| crystal | symmetry | system | measured | functional | remark | result |
|---|---|---|---|---|---|---|
| Nb3Mo2Ru | P4/mmm | - | - | HSE06 | - | N(E) within ~0.2 eV of E_F 0.550 states/eV per atom |
| rutile hafnium(IV) oxide | - | biaxially strained by -2% in the (001) plane | unstrained HfO2 (phase not stated): band gap = 6.0 eV | HSE06 | - | theoretical band gap 5.8 eV |
| ordered In0.2Ga0.8As | I-4m2 | - | In0.2Ga0.8As (alloy, F-43m): band gap = 1.13 eV (film, 300 K, direct, epitaxial single crystal on (100) GaAs, n = 1e17 to 1e18 cm-3, electroreflectance) | HSE06 | - | theoretical band gap 1.1 eV |
| TaWSi2 | P-6m2 | - | - | PBEsol | - | volume 15 Å³ per atom |
| SnV2 | I4/mmm | biaxially strained by +2% in the (100) plane | - | PET-OMat-S (machine-learned potential) | - | wavenumber of the lowest-lying optical phonon at the Brillouin zone centre (negative if imaginary) 161.5 cm-1 |
| B2PSb | R3m | uniaxial strain ε = +2% along [11-20] | - | SevenNet-l3i5+D3(BJ) (machine-learned potential) | - | wavenumber of the lowest-lying optical phonon at the Brillouin zone centre (negative if imaginary) 77.46 cm-1 |
| GaRuSr2 | R3m | biaxially strained by -1.5% in the (0001) plane | - | r2SCAN | without LO-TO splitting | highest phonon wavenumber at q = 0 (without LO–TO splitting) 266 cm-1 |
| HgZn3Te4 | R3m | - | - | r2SCAN+rVV10 | - | volume 30 Å³ per atom |
| Ta2NbPtS8 | Pmm2 | - | - | HSE06+D3(BJ) | - | wavenumber of the lowest-lying optical phonon at the Brillouin zone centre (negative if imaginary) 21.99 cm-1 |
| In4AsN2P | Cm | - | - | r2SCAN | - | max. Γ phonon freq. (computed cell) 487.9 cm-1; alloy formation enthalpy from the Cm parent compounds In4N3P and In4As3P 93.56 meV/atom |
| D022 Pt3V | - | uniaxial strain ε = +0.75% along [110] | unstrained Pt3V (phase not stated): ordered moment = 1 μB (for V, 1.7 K, atomically ordered) | SOGGA11 | - | N(E) within ~0.2 eV of E_F 0.997 states/eV per atom; Fermi velocity averaged over the Fermi surface 2.849 10⁵ m/s; maximum site-projected spin moment 0.000 μ_B; elastic strain energy 0.756 meV/atom; σ (uniaxial, tension positive) 2.425 GPa |
| SnAlNaTeSe3 | P1 | - | - | HSE06 | - | theoretical band gap 2.7 eV |
| InSnRbBr4Cl2 | C2 | biaxially strained by -0.8% in the (001) plane | - | PET-OMat-S (machine-learned potential) | - | volume 39 Å³ per atom |
| CaBa2Na3P2Sb | Amm2 | - | - | r2SCAN | - | reciprocal of the direction-averaged inverse hole effective mass 0.449 m0; max. Γ phonon freq. (computed cell) 221.3 cm-1; alloy formation enthalpy from the P-62m parent compounds Na3Ba3P2Sb and Na3Ca3P2Sb 8.589 meV/atom |
| MoYGe | P4/nmm | - | - | LDA (VWN) | - | N(E) within ~0.2 eV of E_F 0.891 states/eV per atom; maximum site-projected spin moment 0.000 μ_B |
| wurtzite magnesium telluride | P63mc | biaxially strained by -0.75% in the (0001) plane | unstrained MgTe (P63mc): volume = 33.00 Å³/atom (diffraction) | r2SCAN | - | volume 33 Å³ per atom |